| formula | space group | system | functional | theoretical band gap [eV] | expt. |
|---|---|---|---|---|---|
| beta-quartz GeO$_2$ | - | - | HSE06@PBE | 5.13 | GeO2 (rutile, P42/mnm): band gap = 4.68 eV (10 K, optical absorption) |
| AsSbS$_3$ | C2/m, #12 | - | GLLB-SC | 1.41 | AsSbS3 (amorphous): optical gap = 1.87 eV (film, 298 K, indirect allowed Tauc fit, after 532 nm laser illumination, optical transmission) |
| Al$_{12}$Mo$_2$WTi | P$\bar{1}$, #2 | - | revTPSS | 0.00 | - |
| Sn$_2$ZrHfS$_8$ | Pm, #6 | atomically thin sheet, 1 layer | PBE+D3(BJ) | 1.31 | - |